According to r²SCAN, tetragonal InPu [P4/mmm] has a net moment of 0.00 μB per atom.
According to r²SCAN, cubic Sr [Fm-3m] has a volume of 56.7 Å³ per atom. Experiment gives it a volume of 56.32 Å³/atom (diffraction).
At the r²SCAN level, CaCr2O4 [Pnma] shows a density of 4.84 g/cm³, an energy above competing phases of -67 meV/atom and a cohesive energy of 5.64 eV/atom. In the lab, CaCr2O4 (Pnma) shows a density of 4.87 g/cm³ (β).
According to perturbation theory (r2SCAN), monoclinic In2Ag2SiSe6 [Cc] has an electronic permittivity, as AMSET was given it of 7.3.
According to r²SCAN, orthorhombic OsAs4 [C2221] has a shear modulus of 86 GPa and a Young's modulus of 211 GPa.
According to r2SCAN+rVV10, NaCl-type PaN has a volume of 15.0 Å³ per atom.
At the Boltzmann equation in r2SCAN+rVV10 level, trigonal ordered Ga0.5Al0.5N [P3m1] shows a share of the lattice thermal conductivity that is tunnelling between modes at 300 K by the Boltzmann equation in r2SCAN of 0.02 %, a ratio of the best direction's lattice thermal conductivity to the worst's at 300 K by the Boltzmann equation in r2SCAN of 1.63, a lattice thermal conductivity in its worst direction at 300 K by the Boltzmann equation in r2SCAN of 135.22 W/(m K), a mean width of the phonons, as a share of their frequency, at 300 K by the Boltzmann equation in r2SCAN of 0.29 % and a mean lattice thermal conductivity in r2SCAN with dispersion forces at 300 K of 192.01 W/(m K).
At the r²SCAN level, the (100) surface plane of monoclinic Zr8C3O2 [C2/m] shows a surface energy of 1.60 J/m².
At the r2SCAN+rVV10 level, GaAlSb2 [I-42d] shows a lattice thermal conductivity in its best direction at 300 K by the Boltzmann equation in r2SCAN of 42.77 W/(m K).
At the r2SCAN+rVV10 level, K2SnO3 [Cmc21] (no spin) shows an energy of formation of -1.83 eV per atom.
According to the Boltzmann equation for a metal (r2SCAN, scaled by Ziman's formula, with PBEsol's spin-orbit correction), BaPb [Cmcm] has a phonon-limited resistivity at 77 K by Ziman's formula in r2SCAN, with any correction for spin-orbit coupling of 14.80 μΩ cm.
According to HSE06+D3, orthorhombic GeTe has an energy of formation of -0.07 eV per atom. In experiments on GeTe (R3m), the formation enthalpy is -7.8 kcal/mol, or -0.169 eV/atom (298 K).